formula	space group	system	theory	remark	result	experimental value
intermediate in the aqueous cleavage of the Si-Si bond of Si(SiH3)2F-SiH3 (a cluster model of silicon) by HF2⁻	-	3 further explicit waters, etchant at 1 mol/L, associative path; at this point: adduct	ωB97M-V/SMD//B3LYP-D4	-	Si–Si(leaving group) Wiberg bond index 0.96; IAO partial charge of the central Si 0.59 e; q_IAO(leaving Si) 0.38 e	-
Al3Lu	Pm-3m, No. 221	Al randomly substituted for Lu, 23% of Lu sites, equivalent to 5.8 per 100 total lattice sites, no thermal vibrations, isotropic average	r2SCAN + Kubo-Greenwood on PBEsol geometries	not checked against measurements	residual (zero-temperature) resistivity 40.6 micro-ohm cm; residual resistivity per unit defect concentration 7.0 μΩ cm per % of sites	-
amorphous In-Ga-Zn-O (In:Ga:Zn = 1:3:2)	-	O atom (bonded to 1 In, 1 Ga and 2 Zn; 3.21 Å from the defect) at interstitial H (charge +1; as a hydroxyl; nearest metals Zn at 2.4 Å, In at 2.4 Å, Zn at 2.5 Å, Zn at 2.7 Å and Zn at 2.7 Å)	HSE06 on r2SCAN geometries	such values missed their lab check; a learned potential made the glass	oxygen-17 quadrupolar coupling C_Q -2.95 MHz	-
gas-phase dissociative ionization e⁻ + ZrF2(NMe2) → ZrF(NMe2)⁺ + F + 2 e⁻	-	-	r2SCAN-D4//ωB97X-D3(BJ)	not checked against measurements	reaction threshold energy from thermochemistry at 0 K 13.04 eV	-
Pb adatom on free-standing graphene with a divacancy	-	-	RPBE on r2SCAN+rVV10 geometries	not checked against measurements; a trap on the path costs more to leave; the highest hop lies on one face, not in the crossing; leaving the opening costs more	cross-layer diffusion barrier starting at the landing site 0.50 eV	-
IrSi	Pnma	(201) surface, outer planes as cut: Ir/Si/Si/Ir at depths of 0.0/0.4/0.7/1.1 Å, axes: 5.6 × 3.3 × 6.3 Å	r2SCAN+rVV10//rev-vdW-DF2	not checked against measurements	electron work function 4.92 eV	IrSi (Pnma): work function = 5.08 eV (photoemission in UHV)
Hf0.5Zr0.5O2:Gd,F (P21/c monoclinic) with 6.25% cation-site Gd and 3.12% anion-site F	-	fully relaxed Hf15Zr15Gd2O62F2 supercell, one special quasi-random structure	r2SCAN+rVV10	not checked against measurements	mean high-frequency relative permittivity 4.64	-
Mo	Im-3m, No. 229	S–vacancy complex, relative to the vacancy-free host, S adjacent to 13 Mo, H2S as S source and H2 as by-product	RPBE on rescaled r2SCAN geometries	not checked against measurements	energy of solution ΔE_sol (ZPE not included) 1.66 eV; solution energy including r2SCAN zero-point energy 1.56 eV	-
gaseous TaF2(NH2)	-	name: amidodifluorotantalum	binary-encounter-Bethe (BEB) theory on Hartree-Fock orbitals with an ωB97M-V threshold	not checked against measurements; Hartree-Fock's electronic state may differ from DFT's	maximum total electron-impact ionization cross section 8.91 Å²; electron energy E_max at peak ionization cross section 86 eV	-
the aqueous cleavage of the Si-C bond of Si(OH)2-CH2 in the ring Si(OH)2CH2(SiH2CH2)2 (a cluster model of SiC or SiCO) by F⁻	-	3 further explicit waters, etchant at 1 mol/L, associative path	ωB97M-V/SMD//B3LYP-D4	this method missed its lab check	ΔG of the reactant complex vs. separated reactants (25 °C) 24.1 kJ/mol; Gibbs energy of activation Δ‡G for TS1 measured from the isolated reactants (formation of the Si-F bond, 25 °C) 66.6 kJ/mol; Gibbs energy of the addition intermediate at 25 °C measured from the isolated reactants 58.2 kJ/mol; ΔG‡(TS2) with respect to the separated reactants for Si–C scission with H transfer at 25 °C 145.1 kJ/mol; Gibbs energy ΔG of the post-reactive complex relative to the reactants at infinite separation (25 °C) -50.8 kJ/mol	-
InGaZnO4	P2/m, No. 10	vacancy-Sn pair (V(Ga)–Sn(In)), row-type Ga/Zn arrangement, defect charge -1, spin state 1/2, In position with CN = 6 (O ligands, mean distance 2.19 Å), roughly C1-symmetric	DFT-HSE06	-	sum of Ga atomic spin populations -0.01 electrons; sum of In atomic spin populations 0.00 electrons; sum of O atomic spin populations 0.99 electrons; sum of Sn atomic spin populations 0.00 electrons; sum of Zn atomic spin populations 0.01 electrons	-
amorphous In-Ga-Zn oxide (In:Ga:Zn = 1:1:2)	-	Zn atom (bonded to 4 O; 3.02 Å from the defect) at an O vacancy holding two H (charge 0; as two H on metals; the missing O was bonded to 1 In and 3 Zn; nearest metals Zn at 1.8 Å, In at 2.1 Å, Zn at 2.1 Å, Zn at 2.6 Å and Zn at 3.5 Å)	HSE06 on r2SCAN geometries	such values missed their lab check; a learned potential made the glass	⁶⁷Zn NMR quadrupolar coupling parameter C_Q -23.8 MHz	-
wz-AlN:Ga,Lu with 12.5% Ga and 12.5% Lu as percentages of all cation sites	-	zero pressure, one Al36Ga6Lu6N48 SQS, single-domain state	DFT-HSE06	the same calculation in r2SCAN+rVV10 missed its lab check	piezoelectric strain coefficient d33 7.8 pm/V; piezoelectric strain coefficient d31 -3.2 pm/V; piezoelectric strain coefficient d15 -3.2 pm/V; d33,f with in-plane substrate clamping, along c 5.28 pm/V	-
amorphous In-Ga-Zn-O (In:Ga:Zn = 5:1:6)	-	In atom (bonded to 5 O at 2.03 to 2.24 Å), pristine structure from quench run 4	LAK on r2SCAN geometries	such values missed their lab check, which had only other elements; a learned potential made the glass	¹¹⁵In quadrupolar coupling constant C_Q 191 MHz	-
amorphous Si3N4 with 4.3×10¹⁴ cm⁻² NH2 and 4.3×10¹⁴ cm⁻² NH	-	reaction N-H* + Ru(EtCp)(dmpd) → N-Ru(dmpd)* + EtCpH (Ru(EtCp)(dmpd) = (2,4-dimethylpentadienyl)(ethylcyclopentadienyl)ruthenium) at a full inhibitor layer of acetylacetone (enol) (bound by Hacac + NH2* → C5H7O2* + NH3; 3.4 per nm²), less one molecule per cell,, lateral cell area 1.16 nm², under 10 Pa of gas	transition-state theory on rev-vdW-DF2//r2SCAN+rVV10	not checked against measurements; a spectator ligand has slipped on or left its metal; crowded by its periodic images; its edge-sharing tetrahedra may be unusually reactive; one patch of a glass that a learned potential made; the slab has a lower form; with estimated vibrations	lg(r_net / s⁻¹) per site, competing pathways excluded, T = 150 °C -34.3; lg(r_net / s⁻¹) per site, competing pathways excluded, T = 250 °C -28.3; lg(r_net / s⁻¹) per site, competing pathways excluded, T = 350 °C -24.1	-
nitrogen-on-oxygen substitutional defect in amorphous indium-gallium-zinc oxide (In:Ga:Zn molar ratio of 2:1:2)	-	O site originally coordinated by Zn (1.98 Å) and two In (2.08 and 2.09 Å)	DFT-r2SCAN	a learned potential made the glass; not checked against measurements, and a related check on crystals missed; one site in one model	(1+/1-) defect level above the top of the valence band 0.57 eV	-
gas-phase dissociation GaMe(OtBu) → GaMe + OtBu	-	-	PBE0-D3(BJ)//ωB97X-D3(BJ)	not checked against measurements	bond dissociation energy at 0 K 2.35 eV	-
Nb2InC MAX phase	-	at the r2SCAN equilibrium geometry	LAK + Boltzmann transport with a constant relaxation time	the same calculation in r2SCAN missed its lab check on Hall coefficients for a constant mean free path	ordinary Hall coefficient R_0 at 295 K in a weak field parallel to a (negative for electron-like carriers) -3.96 ×10⁻¹⁰ m³/C; initial slope dρ_H/dB of the ordinary Hall resistivity at 295 K for B ∥ c (negative if electron-like) 0.123 ×10⁻¹⁰ m³/C; orientationally averaged weak-field ordinary Hall coefficient at 295 K -2.60 ×10⁻¹⁰ m³/C	-
amorphous In-Ga-Zn-O (In:Ga:Zn = 10:1:1)	-	In atom (bonded to 6 O; 2.83 Å from the defect) at interstitial H (charge -1; as a hydroxyl; nearest metals In at 2.6 Å, In at 2.7 Å, In at 2.7 Å, In at 2.8 Å and In at 2.9 Å)	LAK on r2SCAN geometries	such values missed their lab check, which had only other elements; a learned potential made the glass; it may ionize in a larger cell; metals trap two of the electrons, and in HSE06 such forms are almost never as stable as charge +1	¹¹⁵In quadrupolar coupling constant C_Q -190 MHz	-
amorphous ternary oxide containing indium and gallium in a mole ratio of 1 to 1	-	O atom (neighbours In at 2.09 Å (which has 5 O), In at 2.12 Å (5 O), In at 2.14 Å (6 O); 2.78 Å from the defect) at an O vacancy holding two H (charge +1; as H2; the missing O was bonded to 3 Ga; nearest metals Ga at 1.8 Å, Ga at 2.2 Å, Ga at 2.3 Å, Ga at 3.3 Å and In at 3.4 Å)	DFT-r2SCAN	a learned potential made the glass; it may ionize in a larger cell; this form is never the stable one in HSE06	l = 0 component of the spin population in the atom's PAW augmentation sphere 0.006 electrons; p component of the local spin magnetization in the PAW sphere 0.027 electrons	-
amorphous ternary oxide containing indium and zinc in a mole ratio of 1 to 2	-	In atom (bonded to 6 O; 2.71 Å from the defect) at an O vacancy holding two H (charge +2; as one H on metal and a hydroxyl; the missing O was bonded to 2 In and 2 Zn; nearest metals Zn at 1.9 Å, In at 2.0 Å, In at 2.3 Å, Zn at 3.0 Å and Zn at 3.5 Å)	DFT-r2SCAN	not checked against measurements; a learned potential made the glass; without the cell's charged background, about 0.2 eV higher per unit of positive charge; with the core hole its sign may differ	In 1s binding energy shift without final-state effects, relative to the In average in the defect-free film 0.19 eV; initial-state chemical shift of the In 1s XPS binding energy from the same atom's defect-free value 0.07 eV	-
wurtzite AlN	-	Ba on the Al site, defects of charge -1 at 1×10²⁰ cm⁻³, no scattering by free electrons or holes, mean over crystal directions	HSE06 (partly with r2SCAN force constants) + T-matrix and Boltzmann transport	the same calculation in r2SCAN missed its lab check on dopants that give free carriers; the defect's scattering is probably a little low; from a small supercell, whose images affect the defect strongly	lattice thermal conductivity (LTC) at T = 200 K 124 W/(m K); lattice thermal conductivity (LTC) at T = 400 K 84.2 W/(m K); lattice thermal conductivity (LTC) at T = 600 K 64.3 W/(m K)	-
gaseous IrI(CO)⁻	-	doublet, anion of: carbonyliodoiridium	ωB97X-D3(BJ)	-	Ir Hirshfeld charge -0.25 e; I Hirshfeld charge -0.46 e; carbonyl ligand Hirshfeld charge q(CO) -0.29 e; unpaired spin population on iridium from Hirshfeld analysis 1.04; unpaired spin population on iodine from Hirshfeld analysis 0.01; Hirshfeld fragment spin population ρ_spin of the carbonyl ligand -0.05	-
2×1-reconstructed clean Ge(001)	-	reaction Si2H6(g) → SiH3* + SiH3* (dissociative adsorption; the two halves go to the two atoms of one dimer) at whichever two nearby dimer atoms give the lowest path (bare Ge and bare Ge), A = 2.56 nm² per surface cell	r2SCAN+rVV10	this method missed its lab check on barriers; a lower path may exist	activation barrier from the adsorbed state 0.91 eV; E_TS relative to separated reactants 0.37 eV; reverse reaction barrier 2.34 eV; E_a,overall (largest energy increase from any state to a later one) 0.91 eV	-
w-ZnO with 2.08% S on the anion sublattice	-	no applied stress or strain, Zn48O47S cell, mono-domain	DFT-PBEsol	the same calculation in r2SCAN+rVV10 missed its lab check	piezoelectric strain coefficient d33 11.6 pm/V; piezoelectric strain coefficient d31 -5.8 pm/V; piezoelectric strain coefficient d15 -13.6 pm/V; d33,f with in-plane substrate clamping, along c 5.72 pm/V	-
HfF4(100) carrying one additional HfF4 formula unit	-	reaction Hf* + 4 F* + H2(g) → HfHF3(g) + HF(g) at the added Hf atom (originally bonded to 6 F), surface area of 1.52 nm² per cell	HSE06-D3(BJ)//r2SCAN+rVV10	r2SCAN+rVV10 missed its lab check on which materials etch	overall energy of reaction per atom etched 3.65 eV	-
NiSi	Pnma, No. 62	N interstitial	RPBE	not checked against measurements	defect formation energy relative to the lowest-energy N site at the Ni-rich limit where a native defect becomes spontaneous 0.00 eV; defect formation energy relative to the lowest-energy N site at the Si-rich limit where a native defect becomes spontaneous 1.62 eV; formation energy above that of the most favorable N site, for chemical potentials at the middle of their allowed range 0.68 eV	-
MgAl2O4 spinel	-	Mo on the Mg site	DFT-HSE06	-	closest molybdenum–oxygen distance, charge state -2 1.98 angstrom; Δr(Mo) from the lattice site, q = -2 0.48 angstrom	-
In on Se's site in free-standing monolayer InSe	-	-	r2SCAN+rVV10 + spin-orbit coupling	such values missed their lab check	(0/1-) defect level above the top of the valence band 1.63 eV; (0/1-) defect level below the bottom of the conduction band 0.42 eV; charge-state transition energy E(0/-1) on the absolute vacuum scale -4.61 eV	-
gas-phase dissociative ionization e⁻ + SnCl2(thf) → SnCl2 + THF⁺ + 2 e⁻	-	thf: tetrahydrofuran	r2SCAN-D4//ωB97X-D3(BJ)	not checked against measurements	reaction threshold energy from thermochemistry at 0 K 9.80 eV	-
amorphous In-Ga-Zn-O (In:Ga:Zn = 3:1:2)	-	Ga atom (bonded to 4 O; 3.80 Å from the defect) at an O vacancy holding two H (charge 0; as two H on metals; the missing O was bonded to 1 In, 1 Ga and 2 Zn; nearest metals Zn at 1.9 Å, Ga at 1.9 Å, Zn at 2.2 Å, In at 2.8 Å and Ga at 3.4 Å)	DFT-r2SCAN	not checked against measurements; a learned potential made the glass; with the core hole its sign may differ	Ga 1s binding energy shift without final-state effects, relative to the Ga average in the defect-free film 0.07 eV; initial-state chemical shift of the Ga 1s XPS binding energy from the same atom's defect-free value -0.24 eV	-
a-Al2O3 with a surface OH coverage of 7.2 per nm²	-	reaction [C2F3O2]* + Mo(CO)6 → [C2F3O2]Mo(CO)5* + CO at a full inhibitor layer of CF3COOH (bound by CF3COOH + OH* → C2O2F3* + H2O; 3.6 per nm²), less one molecule per cell,, A = 1.11 nm² per cell	r2SCAN+rVV10	not checked against measurements; one patch of a glass that a learned potential made; the slab has a lower form	E_TS relative to the separated reactants 0.51 eV; E_a from the adsorbed state 1.57 eV; reaction energy from the separated reactants to the adsorbed products 0.38 eV; reaction energy from the separated reactants to the separated products 0.61 eV	-